HISS run on MgLa2GeO6 (R-3), Sb substituting for Ge, 1 in 7 finished: calculated widest gap near the Fermi level = 4.929 eV, calculated gap between filled and empty levels = 1.772 eV, net spin moment of the cell = 1 μB, largest spin moment on one atom = 0.246 μB
DFT (LDA) run on Sc₃Se (Pnma), neutral interstitial scandium (Scᵢ), supercell size: 32 atoms, chemical potential limit: Se-rich (remark: doubtful: it includes the strain energy of another functional's geometry) finished: formation energy = 2.7 eV
r2SCAN+rVV10 run on SrNiGa3 (I4mm), (100) surface, 4.3 Å film finished: surface energy = 1.2 J/m²
DFT (LDA) run on Sn₃Si₃N₈ (Cc) finished: volume = 13 Å³ per atom
MS0 run on PdNiPt₄Ir₆ (P1̄) (remark: doubtful: it includes the strain energy of another functional's geometry) finished: energy of mixing from Ir3Pt2Ni and Ir3Pt2Pd in the C2/m structure = 1.907 meV/atom
DFT-r2SCAN run on Cd₄SeS₂Te (Cm) finished: formation energy = -0.7 eV per atom
PET-OMat-S (machine-learned potential) run on Zn₆Ru (Fm3̄m) finished: volume = 15 Å³ per atom
DFT-PBEsol run on Hf2VPtN (P4/mmm), neutral Pt vacancy, 30-atom cell (remark: doubtful: two programs disagree under PBEsol) finished: density of states within about 0.4 eV of the Fermi level = 0.636 states/eV per atom, largest spin moment on one atom = 1.000 μB
DFT-r2SCAN run on zinc-blende AlAs (F-43m), neutral As vacancy, 54-atom cell finished: mean outward shift of the defect site's first shell of neighbours = -0.176 Å, largest shift of a host atom = 0.176 Å
HSEsol run on MnFeSi (P-62m), (10-10) surface, 10.9 Å film finished: density of states within about 0.2 eV of the Fermi level = 0.276 states/eV per atom, spin polarisation near the Fermi level = -30.70 %, largest spin moment on one atom = 3.822 μB
AM05 run on ZnMgSrGe₂ (100) (I4̄m2), 6.6 Å slab finished: work function = 3.2 eV
r2SCAN0 run on beta-tungsten silicide finished: calculated widest gap near the Fermi level = 1.217 eV, calculated gap between filled and empty levels = 1.217 eV [expt.: WSi2 (hexagonal, P6222): band gap 0.4 eV (film, from temperature dependence of resistivity, resistivity versus temperature)]
DFT-PBEsol run on copper iron tin sulphide (Cu₂FeSnS₄) (P4̄2m) finished: volume = 19 Å³ per atom [expt.: volume 19.84 Å³/atom (diffraction)]
HSEsol run on Sn₂Al₃FeY₃ (P6̄2m) finished: density of states within about 0.2 eV of the Fermi level = 0.176 states/eV per atom
DFT-PBEsol run on Ag₃CrSe₄ (P4̄3m) finished: elastic constant C44 = 5.11 GPa, largest spin moment on one atom = 1.496 μB, Poisson's ratio (Hill average) = 0.365
DFT-r2SCAN run on NbRhO₄ (001) (P2/c), 5.1 Å slab finished: ionization potential = 5.9 eV
DFT-PBEsol run on MoTa₅Hf₂C₆ (P1), neutral antisite molybdenum on the hafnium sublattice (Mo_Hf) (site 2 of 2), 28-atom supercell, referenced to the pure elements finished: formation energy = 1.8 eV
DFT-HSE06 run on cubic gallium monoarsenide, iridium dopant on a gallium site (Ir_Ga), 1-in-16 replacement finished: calculated gap between filled and empty levels = 0.000 eV, net spin moment of the cell = 2 μB, largest spin moment on one atom = 1.002 μB
DFT-PBEsol run on K₃CsTe₂Cl₈I₄ (P4̄m2) finished: hole mass (harmonic mean over directions) = 0.941 m_e, highest zone-centre vibration of the computed cell = 270.4 cm⁻¹, median energy of the optical transitions = 4.488 eV
DFT-r2SCAN run on Zn₂AuLa₈ (P1̄), neutral zinc vacancy (V_Zn), 33-atom supercell, referenced to the pure elements finished: formation energy = 1.2 eV
r2SCAN+rVV10 run on Ga₃In₃Sc₂N₈ (Cm), neutral nitrogen vacancy (V_N) (site 8 of 8), 32-atom supercell, referenced to the pure elements (remark: doubtful: it includes the strain energy of another functional's geometry) finished: formation energy = 2.9 eV
DFT-PBEsol run on BaAl2Ge2 (Fmmm) finished: volume = 23 Å³ per atom [expt.: BaAl2Ge2 (I4/mmm): volume 23.56 Å³/atom (diffraction)]
DFT-r2SCAN run on MgCoO3 (R-3), (0001) surface, 9.0 Å film finished: largest spin moment on one atom = 0.688 μB
r2SCAN+SOC run on BaZn3P3 (Pm-3n), neutral P-on-Zn antisite, 28-atom cell finished: density of states within about 0.4 eV of the Fermi level = 0.118 states/eV per atom